DFT results

[G0W0@r2SCAN, with spin-orbit coupling where it matters, at 300 K] CdAg2GeS4 in Pna21, #33: density-of-states mass of the electrons by G0W0 = 0.17 mₑ
[Boltzmann equation in PET-MAD, on a structure that the potential relaxed and DFT didn't] beta-NaFeO2-type MgSiN2, temperature: 300, grain: 1000: share of the lattice thermal conductivity that is tunnelling between modes at 300 K by the Boltzmann equation in a learned potential = 0.66 %, share of the heat-carrying phonons' scattering that is by four-phonon collisions at 300 K by the Boltzmann equation in a learned potential = 2.2 %, free path beyond which half of the heat is carried at 300 K by the Boltzmann equation in a learned potential = 189.0 nm, lattice thermal conductivity along a at 300 K by the Boltzmann equation in a learned potential = 47.49 W/(m K), lattice thermal conductivity along b at 300 K by the Boltzmann equation in a learned potential = 51.35 W/(m K), lattice thermal conductivity along c at 300 K by the Boltzmann equation in a learned potential = 51.77 W/(m K); vs experiment: thermal conductivity 21.9 W/(m K) (ceramic), thermal conductivity 23 W/(m K) (ceramic, 300 K)
[r2SCAN+rVV10] Ga4AlSb5 in Imm2: bulk modulus = 56 GPa
[r2SCAN+rVV10] GaMg2PN4 in Pc, #7: bulk modulus = 174 GPa
[r2SCAN with the coupling to phonons] Sc3AsS2 in P-3m1, #164, spin-orbit: if heavy: Sommerfeld coefficient γ in r2SCAN, with any correction for spin-orbit coupling = 9.71 mJ/(mol K²)
[r2SCAN+U] brannerite-type V2MnO6 (remark: the magnetic order is undecided): largest atomic moment = 4.10 μB, magnetisation = 0.57 T, lead of parallel spins over the best other order = 0.0 meV per magnetic atom
[G0W0@r2SCAN] Zr3Ba4O10 in I4/mmm, #139: calculated excess of the least direct gap over the band gap by G0W0, before the exciton = 0.23 eV
[r2SCAN+rVV10] Nb6Sr14O29 in P1, #1, (11-2) facet (remark: perhaps lowered by a distortion): surface energy = 1.01 J/m2
[DFT (r2SCAN)] CaTe2O5 in P21/c, #14: net moment = 0.00 μB/atom
[DFT (r2SCAN)] A15 OsNb3 in Pm-3n, #223: shear modulus = 95 GPa, Young's modulus = 252 GPa
[DFT (r2SCAN)] Cu2MgSi in Fm-3m, #225: net moment = 0.00 μB/atom
[r2SCAN+U+rVV10] HfMgCl6 in P-31c, #163: shear modulus = 10 GPa, Young's modulus = 26 GPa
[r2SCAN+rVV10] AuGeTe in P213, #198: volume = 23.2 Å³/atom
[phonons at Γ and the response to a field (r2SCAN)] MgB4 in Pnma, temperature: 900, bands: hse06, carriers: electrons, doping: 19: static permittivity, as AMSET was given it = 22.0, polar phonon's effective energy = 38 meV
[hybrid DFT (HSE06)] LiGe3SbTe5 in R3m, #160: calculated band gap = 1.07 eV
[Boltzmann equation in r2SCAN+U] UFeSr2O6 in P21/c, #14: share of the lattice thermal conductivity that is tunnelling between modes at 300 K by the Boltzmann equation in r2SCAN+U = 14.29 %, mean width of the phonons, as a share of their frequency, in r2SCAN+U at 300 K = 3.2 %
[DFT (r2SCAN)] W3B2 in Cmmm, #65, (131) facet: work function = 4.43 eV
[PBEsol, with HSE06's band energies] inverse spinel In2MgS4 in Imma, #74, carriers: holes: size of the Seebeck coefficient with 10¹⁸ holes per cm³, by that model = 750 μV/K, holes' density-of-states mass on HSE06's bands = 7.99 mₑ
[DFT (r2SCAN)] VLiO3 in P21/c, #14: calculated least direct gap = 3.47 eV; vs experiment: VLiO3 (C2/c): band gap 3.1 eV (powder, 295 K, diffuse reflectance)
[DFT (r2SCAN)] B1 SrO: density = 5.01 g/cm³, energy above competing phases = -830 meV/atom, cohesive energy = 5.29 eV/atom; vs experiment: density 4.99 g/cm³ (cubic, single crystal, 300 K), cohesive energy 1002 kJ/mol (atomization energy of the solid, per formula unit)
[hybrid DFT (HSE06)] Al10Si2O19 in Pm, #6: calculated least direct gap = 5.80 eV
[r2SCAN+rVV10] Ag3Cs3As2 in R-3m, #166: density = 5.63 g/cm³, energy above competing phases = -41 meV/atom, cohesive energy = 2.69 eV/atom
[DFT (r2SCAN)] TlCuHfSe3 in Cmcm: net moment = 0.00 μB/atom
[PBE0] Ba2Al6O11 in Pnnm: net moment = 0.00 μB/atom
[DFT (r2SCAN)] HfZr4C4 in C2/m: shear modulus = 142 GPa, Young's modulus = 339 GPa
[hybrid DFT (HSE06)] Pb3BaTe4 in Cmmm, #65: calculated least direct gap = 1.49 eV
[r2SCAN, quasi-harmonic to first order] Ga2SiO5 in Pnnm, #58: mean linear thermal expansion at 300 K by r2SCAN = 8.0 10⁻⁶/K, mean linear thermal expansion from 300 to 1000 K by r2SCAN = 9.4 10⁻⁶/K, mean Grüneisen parameter at 300 K by r2SCAN = 1.35, thermal pressure coefficient at 300 K by r2SCAN = 3.24 MPa/K, thermal expansion along a at 300 K by r2SCAN = 16.2 10⁻⁶/K, thermal expansion along b at 300 K by r2SCAN = 9.4 10⁻⁶/K
[r2SCANh] Ruddlesden-Popper Ba2SnO4 in I4/mmm: net moment = 0.00 μB/atom
[DFT (r2SCAN)] CrMnB3 in Cmcm: shear modulus = 202 GPa, Young's modulus = 470 GPa
[r2SCAN+rVV10] Rh3Rb2Te6 in C2/m, #12: energy of formation = -0.63 eV/atom
[r2SCAN+rVV10] AgIn3As2Se2 in P-4m2: bulk modulus = 56 GPa
[r2SCAN+U] BaCrO4 in Pnma, no spin: energy of formation = -2.51 eV/atom; vs experiment: BaCrO4 (Pnma): formation enthalpy -1446 kJ/mol (298 K)